DFT results

Ba24In15SbP32 (No. 1)
functional: HSEsol
computed band gap: 1.24 eV

CuMg2AlS4 (No. 31)
functional: HSE06
computed band gap: 3.56 eV

La4Y2O9 (No. 12)
functional: HSE06
computed band gap: 5.42 eV

Cs4Rb2MgV2O8Te (No. 164)
functional: an optimally tuned hybrid with spin-orbit coupling
computed band gap: 3.77 eV

Cu3MoAsSe3 (Cmc21)
functional: r²SCAN
computed band gap: 0.73 eV

La2SnO (No. 14)
functional: HSE06
computed band gap: 0.00 eV

CsNaIn2O4 (R-3m)
functional: r2SCANh
computed band gap: 3.61 eV

LiIn4Al3As6Te2 (No. 81)
functional: HSE06
computed band gap: 1.51 eV

CsGdZnSe3 (No. 63)
functional: HSE06
computed band gap: 3.04 eV

BaMgTe2 (No. 62)
functional: r²SCAN
computed band gap: 2.07 eV

Bi3RuNb12O36 (No. 6)
functional: HSE06
computed band gap: 2.59 eV

Li2LaAlO4 (No. 152)
functional: HSE06
computed band gap: 5.57 eV

GeSeS (No. 14)
functional: DD-RSH-CAM with spin-orbit coupling
computed band gap: 3.47 eV

Al38VN39 (No. 157)
functional: r²SCAN
computed band gap: 0.98 eV

K3CuTe2 (R-3c)
functional: HSE06
computed band gap: 2.81 eV

SrSn2N2 (No. 166)
functional: HSE06
computed band gap: 1.65 eV

Mo3ZnSi5 (No. 154)
functional: r²SCAN
computed band gap: 0.00 eV

CuAl3PN5 (No. 4)
functional: r²SCAN
computed band gap: 2.62 eV

Au3TaTe4 (No. 215)
functional: HSE06 with spin-orbit coupling
computed band gap: 1.65 eV

Zn10Pt3O16 (Pmmm)
functional: HSE06
computed band gap: 2.87 eV

Nd3Os4Ge13 (Pm-3n)
functional: r²SCAN
remark: 4f levels left out
computed band gap: 0.00 eV

NiZn20Si19P40 (P1)
functional: HSE06
computed band gap: 0.00 eV

Ca3SiO (No. 194)
functional: HSE06
computed band gap: 1.09 eV
experiment: Ca3SiO (Pnma): band gap 0.87 eV (powder, diffuse reflectance)

AlNbCl8 (No. 63), start: r²SCAN
functional: GW (G0W0 from r2SCAN)
computed band gap: 4.76 eV